{"compound": "Sn₂ZnMgO₆", "space_group": "R3, no. 146", "method": "DFT-PBEsol", "bulk modulus K [GPa]": 156}
{"compound": "In₄SbAs₃", "space_group": "P4̄3m, no. 215", "method": "DFT-PBE", "bulk modulus K [GPa]": 46}
{"compound": "CdKCsSe₂", "space_group": "P4̄m2, no. 115", "method": "DFT-r2SCAN", "bulk modulus K [GPa]": 26}
{"compound": "NiCoRuSi₆", "space_group": "P3m1, no. 156", "method": "PET-OMat-S (machine-learned potential)", "bulk modulus K [GPa]": 151}
{"compound": "PbSi₂N₄", "space_group": "I4̄2d, no. 122", "method": "SevenNet-0 (machine-learned potential)", "bulk modulus K [GPa]": 151}
{"compound": "TiNaAs", "space_group": "P4/nmm, no. 129", "method": "PET-OMat-S (machine-learned potential)", "bulk modulus K [GPa]": 41}
{"compound": "AlGa₂P₂Sb", "space_group": "P3m1, no. 156", "method": "DFT-PBEsol", "bulk modulus K [GPa]": 70}
{"compound": "Cd₂STe", "space_group": "R3m, no. 160", "method": "MACE-MPA-0 (machine-learned potential)", "bulk modulus K [GPa]": 40}
{"compound": "Ru3Pt2Ni3", "space_group": "P4mm", "method": "PET-OMat-S (machine-learned potential)", "bulk modulus K [GPa]": 239}
{"compound": "PbSiGe₂", "space_group": "P4̄m2, no. 115", "method": "DFT-PBEsol", "bulk modulus K [GPa]": 56}
{"compound": "CoIrSi2", "space_group": "P21", "method": "PET-OMat-S (machine-learned potential)", "bulk modulus K [GPa]": 234}
{"compound": "ZnMg₂N₂", "space_group": "I4/mmm, no. 139", "method": "PET-OMat-S (machine-learned potential)", "bulk modulus K [GPa]": 107}
{"compound": "Sc₂AlN₃", "space_group": "Immm, no. 71", "method": "DFT-PBE", "bulk modulus K [GPa]": 208}
{"compound": "Ge₄Si", "space_group": "R3̄m, no. 166", "method": "DFT-r2SCAN", "bulk modulus K [GPa]": 77}
{"compound": "zinc(II) sulfide (ZnS)", "space_group": "F4̄3m, no. 216", "system": "lattice parameters set to ZnSe values", "expt.": "unstrained ZnS (zincblende, F-43m): bulk modulus 77.6 GPa", "method": "PBE+D3(BJ)", "bulk modulus K [GPa]": 36}
{"compound": "Li2VNbS6", "space_group": "R-3", "method": "SevenNet-l3i5 (machine-learned potential)", "bulk modulus K [GPa]": 57}
{"compound": "InAlAsBi", "space_group": "R3m, no. 160", "method": "DFT-PBE", "bulk modulus K [GPa]": 43}
{"compound": "Hf4Sn2CN", "space_group": "P-3m1", "method": "PET-OMat-S (machine-learned potential)", "bulk modulus K [GPa]": 144}
{"compound": "Pt₂SnTiS₈", "space_group": "C2/m, no. 12", "method": "MACE-MPA-0 (machine-learned potential)", "bulk modulus K [GPa]": 42}
{"compound": "CaSrPI", "space_group": "P4/mmm, no. 123", "method": "PET-MAD-S 1.6 (machine-learned potential)", "bulk modulus K [GPa]": 41}
{"compound": "Mo", "space_group": "Im-3m", "expt.": "bulk modulus 261 GPa (bcc)", "method": "DFT-PBEsol", "bulk modulus K [GPa]": 281}
{"compound": "Rb3Cl2Br", "space_group": "P-3m1", "method": "PET-OMat-S (machine-learned potential)", "bulk modulus K [GPa]": 15}
{"compound": "Rh2P", "space_group": "Fm-3m", "method": "DFT-PBEsol", "bulk modulus K [GPa]": 248}
{"compound": "Sn₂SbI", "space_group": "P6̄m2, no. 187", "method": "DFT-PBEsol", "remark": "doubtful: differences from other cells or methods may come from unequal k-meshes, smearings or other settings", "bulk modulus K [GPa]": 35}
{"compound": "GeSi₃", "space_group": "P4̄m2, no. 115", "method": "DFT-PBE", "bulk modulus K [GPa]": 82}
{"compound": "gold (Au)", "expt.": "bulk modulus 173.2 GPa (298 K, isothermal)", "method": "DFT-PBEsol", "bulk modulus K [GPa]": 175}
{"compound": "barium aluminum niobate (Ba₂AlNbO₆)", "space_group": "P4/mmm, no. 123", "method": "DFT-PBE", "bulk modulus K [GPa]": 151}
{"compound": "Bi2SbTe3", "space_group": "P3m1", "method": "PET-OMAD-S+D3(BJ) (machine-learned potential)", "bulk modulus K [GPa]": 46}
{"compound": "BAl₅P₆", "space_group": "Cm, no. 8", "method": "PET-OMAD-S (machine-learned potential)", "bulk modulus K [GPa]": 89}
{"compound": "CoNiSr₂O₆", "space_group": "P4/mmm, no. 123", "method": "SevenNet-0 (machine-learned potential)", "bulk modulus K [GPa]": 114}
{"compound": "W2S3Te", "space_group": "Pmn21", "method": "PBE+D3(BJ)", "bulk modulus K [GPa]": 59}
{"compound": "rock-salt ZrN", "space_group": "Fm-3m", "expt.": "bulk modulus 248 GPa", "method": "DFT-r2SCAN", "bulk modulus K [GPa]": 265}